Computed values

Calculations on MoTi3Si2C6 (#5) (under biaxial strain of +2% in the (001) plane, other dimensions fixed) with SevenNet-0 (machine-learned potential) yield a strain energy Es of 10.75 meV per atom and an average in-plane stress (σxx + σyy)/2 (tensile > 0) of 6.810 GPa. Calculations on Sn5GeSi10 (#3) (-1% (100) biaxial strain) with GFN1-xTB (tight binding) yield a strain energy Es of 1.375 meV per atom and an average in-plane stress (σxx + σyy)/2 (tensile > 0) of -0.908 GPa. Calculations on GeTe2 (P42/mnm) with LDA (VWN) yield an electronic density of states near the Fermi level (within about 0.2 eV) of 0.940 states/eV per atom. Calculations on Li7NbO6 (R3) (+2% biaxial strain in the (0001) plane) with PET-OMat-S (machine-learned potential) yield a strain energy Es of 3.785 meV per atom and an average in-plane stress (σxx + σyy)/2 (tensile > 0) of 3.103 GPa. With r²SCAN+rVV10, we obtain for SnGeSSe3 (#156) (remark: doubtful: it includes the strain energy of another functional's geometry) a ΔEf of -0.30 eV/atom. Calculations on kesterite Cu2ZnSnSe4 (I-4) (-0.75% biaxial strain in the (001) plane) with SevenNet-0 (machine-learned potential) yield a strain energy Es of 0.394 meV per atom and an average in-plane stress (σxx + σyy)/2 (tensile > 0) of -0.351 GPa. Calculations on AgLuOS (#119) with PBE yield a cell volume per atom of 17.7 Å³/atom. With PBE, we obtain for AlScLa2O6 (#123) (at a pressure of 1.5 GPa) an a of 3.962 Å, a c-axis lattice parameter of 7.786 Å, a ρ_calc of 6.056 g cm⁻³, an average nearest-neighbor distance of 2.083 Å, a minimum first-shell distance around Al of 1.822 Å and a longest Al bond length in the first coordination shell of 1.981 Å. Calculations on LiNa4H5 (#139) with PBEsol yield a cell volume per atom of 12.8 Å³/atom. Calculations on Al2ScLaO6 (#164) with PBEsol yield a ΔEf of -3.20 eV/atom. With PBEsol, we obtain for AlAsO4 (#82) (under uniaxial strain of -3% in the [001] direction, other dimensions fixed) a low-frequency dielectric constant of 4.3. With r2SCAN, we obtain for Pb3Cd2Se5 (C2/m) a cell volume per atom of 26.9 Å³/atom. With PBEsol, we obtain for HfSnSe4 (Cmmm) a ΔEf of -0.61 eV/atom. Calculations on HfSi2N4 (#160) with HSE06@PBE yield a calculated VBM–CBM gap of 3.54 eV. Calculations on SnGe3SSe3 (#6) with HSE06 yield a calculated lowest direct bandgap of 1.403 eV. With rSCAN, we obtain for HfZrC2 (R-3m) (at 10 GPa) an electronic density of states near the Fermi level (within about 0.2 eV) of 0.128 states/eV per atom. Calculations on Ni4GeSn (#187) (at a pressure of 7.5 GPa) with PET-MAD-S 1.6 (machine-learned potential) yield a cell volume per atom of 12.1 Å³/atom. With PBEsol, we obtain for Zn2MgO3 (#156) (uniaxial strain ∥ [1-100]: -3%) a cell volume per atom of 11.8 Å³/atom. Calculations on Ag2AlBZrO6 (#160) (lattice parameters set to K2AlBZrO6 values) with PBE (remark: doubtful) yield a direction-averaged optical dielectric constant of 4.299 and a directionally averaged long-wavelength refractive index of 2.074. With r2SCAN, we obtain for PbAu2Ca2 (#127) (uniaxial strain ∥ [110]: +2%) a cell volume per atom of 25.2 Å³/atom. As measured, unstrained PbAu2Ca2 (P4/mbm) has a volume of 24.72 Å³/atom (293 K, diffraction). Calculations on GaIn2Sc2N5 (#160) (+1% (0001) biaxial strain) with PBEsol yield a strain energy Es of 3.057 meV per atom and an average in-plane stress (σxx + σyy)/2 (tensile > 0) of 4.338 GPa. Calculations on In2Co3 (#166) with PBE yield a total magnetic moment per atom of 0.75 μB per atom. Calculations on a 2D form of Bi2As2SeS3Te2 (lattice parameters set to Bi2Sb2SeS3Te2 values) with PBEsol (remark: doubtful) yield an ionization potential of 5.76 eV. Calculations on VFeSr2O6 (#123) (at a pressure of 8 GPa) with PBEsol yield a total magnetic moment per atom of 0.28 μB per atom.